compound	symmetry	case	functional	cell volume per atom [A^3/atom]	expt.
cubic CsPbF3	Pm-3m	-1.5% biaxial strain in the (001) plane	GGA-PBE	23.0	unstrained CsPbF3 (Pm-3m): volume = 22.12 Å³/atom (diffraction)